Calculated properties

At the DFT-PBE level, AlGaP$_{2}$ (space group R3m) (biaxial ε$_{∥}$ = -4.5%, (0001) plane) shows a volume of 19.7 Å³ per atom.

At the DFT-PBEsol level, NbZrSi$_{2}$ (space group Pmc2$_{1}$) shows a density of states within about 0.4 eV of the Fermi level of 0.459 states/eV per atom.

At the DFT-r2SCAN level, SnPbSeTe (space group P4/mmm) (-1.5% uniaxial strain along [001]) shows an energy relative to the unstrained cell of 2.954 meV/atom and a uniaxial stress, positive in tension of -2.035 GPa.

According to DFT-PBE, Ge$_{3}$Sn$_{3}$N$_{8}$ (space group P$\bar{6}$) has a density of 5.535 g/cm³, a mean distance to the nearest neighbour of 1.918 Å, a lattice constant a of 8.513 Å, a lattice constant c of 3.279 Å and a mean distance from the Sn site to its 4 nearest neighbours of 2.040 Å.

At the PW91 level, SnZn$_{2}$SiO$_{6}$ (space group R3) (biaxial ε$_{∥}$ = -2.4%, (0001) plane) (remark: doubtful) shows a hole mass (harmonic mean over directions) of 1.815 m_e.

According to PBE0, ScGe$_{2}$SbTe$_{5}$ (space group P3m1) (+0.5% [11$\bar{2}$0] uniaxial strain) has a computed band gap of 1.24 eV.

At the DFT-PBEsol level, rock-salt ZrN (+2.4% (001) biaxial strain, out-of-plane dimension fixed) shows a lowest optical phonon at the zone centre (negative if imaginary) of 434.6 cm⁻¹.

According to PET-MAD-S 1.6 (machine-learned potential), WNbTa$_{2}$S$_{8}$ (space group P$\bar{1}$) has a shear modulus (Hill average) of 67.82 GPa and a Young's modulus (Hill average) of 158.0 GPa.

At the RPBE level, Zn$_{2}$SeTe (space group R3m) ([0001] axis strained by +2%, remaining dimensions unchanged) (remark: without LO-TO splitting) shows a highest zone-center phonon frequency of 188 cm⁻¹.

At the LAK level, BiPb (space group P4/mmm) shows a density of states within about 0.2 eV of the Fermi level of 0.507 states/eV per atom and a mean Fermi velocity of 10.90 10⁵ m/s.

At the DFT-PBE level, AgCsF$_{3}$ (space group I4/mcm) (biaxial ε$_{∥}$ = -1.2%, (100) plane) shows a volume of 18.7 Å³ per atom. In experiments on unstrained AgCsF3 (I4/mcm), the volume is 17.94 Å³/atom (diffraction).

At the rev-vdW-DF2 level, NiO (space group P4/mmm) (on the lattice of SnO) shows a net magnetic moment of 0.57 μB per atom.

At the LDA (VWN) level, MoW (space group Cmmm) (-1.6% [001] uniaxial strain) shows a density of states within about 0.2 eV of the Fermi level of 0.558 states/eV per atom and a mean Fermi velocity of 7.583 10⁵ m/s.

At the DFT-PBE level, Heusler GaMnCo$_{2}$ shows a density of states within about 0.2 eV of the Fermi level of 0.589 states/eV per atom, a mean Fermi velocity of 2.013 10⁵ m/s, a spin polarisation near the Fermi level of 67.84 %, a shear modulus (Hill average) of 87.25 GPa, a Young's modulus (Hill average) of 227.3 GPa and an elastic constant C11 of 247.2 GPa.

According to LAK, NaSn2As2 (space group R-3m) has a density of states within about 0.2 eV of the Fermi level of 0.273 states/eV per atom.

At the PET-OMAD-S (machine-learned potential) level, AgRb$_{5}$Te$_{3}$ (space group P$\bar{6}$2m) shows a volume of 47.2 Å³ per atom.

At the MACE-MPA-0 (machine-learned potential) level, MnGeO$_{4}$ (space group Cmmm) (under +3% shear between [001] and [010]) shows an energy relative to the unstrained cell of 3.762 meV/atom and a shear stress of 4.183 GPa.

At the vdW-DF-cx level, TaMoS2Te2 (space group P-6m2) (-1.6% uniaxial strain along [0001]) shows a volume of 21.3 Å³ per atom.

According to DFT-PBE, NbTiSi$_{4}$ (space group F222) has a lattice constant a of 4.822 Å, a lattice constant b of 8.342 Å, a lattice constant c of 8.624 Å, a density of 4.846 g/cm³, a mean distance to the nearest neighbour of 2.550 Å and a shortest distance from Si to its first shell of neighbours of 2.531 Å.

At the DFT-PBE level, Ta$_{3}$HfSi$_{4}$ (space group Pmma) shows a density of states within about 0.4 eV of the Fermi level of 0.396 states/eV per atom.

According to revPBE, La6ZnSnC2 (space group P4/mmm) (on the lattice of La6ZnGeC2) has a density of states within about 0.2 eV of the Fermi level of 0.885 states/eV per atom.

According to PET-OMat-S (machine-learned potential), AlNi$_{2}$PtIr$_{4}$ (space group R$\bar{3}$m) has a volume of 13.7 Å³ per atom.

According to DFT-HSE06, Pb3ZrSn2O9 (space group P4mm) (on the lattice of Pb3ZrTi2O9) has a computed band gap of 3.49 eV.

According to DFT (LDA), AlAuS$_{2}$ (space group P4/mmm) (+1% (010) biaxial strain, out-of-plane dimension fixed) has a density of states within about 0.4 eV of the Fermi level of 0.336 states/eV per atom.

According to DFT-PBE, β-quartz SiO$_{2}$ has a formation energy of -2.64 eV per atom. In experiments on SiO2 (α), the formation enthalpy is -910.86 kJ/mol (298 K).

At the rVV10 level, ReW$_{3}$S$_{8}$ (space group P$\bar{6}$m2) (under 1.5 GPa) shows a computed band gap of 0.00 eV.

At the DFT (LDA) level, ZnCdO$_{2}$ (space group R3m) (remark: without LO-TO splitting) shows a highest zone-center phonon frequency of 563 cm⁻¹.

According to WC, HfSiC$_{2}$ (space group P3m1) (remark: doubtful: it includes the strain energy of another functional's geometry) has a formation energy of -0.14 eV per atom.

At the DFT-PBE level, InLiCs$_{2}$I$_{6}$ (space group P4/mmm) (under 0.5 GPa) shows a volume of 41.5 Å³ per atom.

At the CHGNet 0.3.0 (machine-learned potential) level, CsPbI3 (space group Pm-3m) (on the lattice of CsPbBr3) (remark: without LO-TO splitting) shows a highest zone-center phonon frequency of 137 cm⁻¹.

At the DFT-r2SCAN level, PdNa$_{2}$As$_{2}$ (space group Cmcm) shows a volume of 22.7 Å³ per atom.

According to DFT-PBEsol, Ge$_{3}$Si$_{3}$N$_{8}$ (space group C2) has a computed band gap of 2.93 eV.